Computed values

DFT-PBE gives cubic Laves phase ZrFe₂ a volume of 14.8 Å³ per atom. Experimentally, it has a volume of 14.83 Å³/atom (diffraction). revTPSS predicts that HfTaMoC₃ (space group P-3m1) (-2.25% [11-20] uniaxial strain) has a density of states within about 0.4 eV of the Fermi level of 0.341 states/eV per atom.